DFT results

formula & symmetry & system & functional & result & measured \\
\hline
hexagonal Ti$_{8}$Sb & #194 & - & r²SCAN & E$_{form}$ -0.11 eV/atom & - \\
cubic Sc$_{3}$CdN & #221 & - & PBE & ρ$_{calc}$ 4.85 g/cm3; cohesive energy per atom 4.66 eV/atom; total density of states (TDOS) at E$_{F}$ 0.35 per eV per atom & - \\
PdBe5 & F-43m & - & HSE06 & calculated electronic band gap 0.00 eV & - \\
orthorhombic TeSeO$_{4}$ & #46 & - & HSE06 & calculated electronic band gap 4.19 eV & - \\
rhombohedral Ac$_{4}$NiMn$_{3}$O$_{12}$ & #167 & - & r2SCAN+U & calculated electronic band gap 0.00 eV & - \\
tetragonal KSr$_{2}$I$_{4}$Br & #140 & gap: HSE06 & the Bethe-Salpeter equation (on r2SCAN's bands) & lowest singlet exciton binding energy from the Bethe–Salpeter equation 0.644 eV; splitting between the lowest singlet and the lowest bright exciton 0.000 meV; total oscillator strength f$_{tot}$ of the first bright exciton 0.36 per nm³; first bright exciton's oscillator strength in its most strongly absorbed polarisation 0.5 per nm³; singlet–triplet energy gap ΔE$_{ST}$ 97.1 meV & - \\
orthorhombic LuPd$_{2}$Si & #62 & - & PBE & ρ$_{calc}$ 10.02 g/cm3; formation energy with respect to competing phases -54 meV atom⁻¹; cohesive energy per atom 5.00 eV/atom; total density of states (TDOS) at E$_{F}$ 0.34 per eV per atom & - \\
SrMoO4 & P4/nbm & - & r²SCAN & E$_{form}$ -2.73 eV/atom & SrMoO4 (I41/a): formation enthalpy -371.3 kcal/mol, or -2.684 eV/atom (298 K) \\
orthorhombic U$_{3}$Sb$_{4}$Te$_{2}$ & #71 & - & PBE & ρ$_{calc}$ 9.11 g/cm3; formation energy with respect to competing phases 140 meV atom⁻¹; cohesive energy per atom 4.15 eV/atom; total density of states (TDOS) at E$_{F}$ 1.52 per eV per atom & - \\
MnGa4 & Im-3m & transition: Néel & PBE force theorem, Monte Carlo & force-theorem Neel temperature 433 K & Néel temperature 393 K (by magnetic susceptibility, on several crystals glued together) \\
hexagonal CuReO$_{4}$ & #173 & - & r²SCAN & magnetic moment per atom 0.00 Bohr magnetons per atom & - \\
Cu2GaS2Br & I-4m2 & - & r2SCAN+rVV10, Reuss's bound at 300 K & r2SCAN Reuss-averaged bulk modulus at 300 K 71 GPa & - \\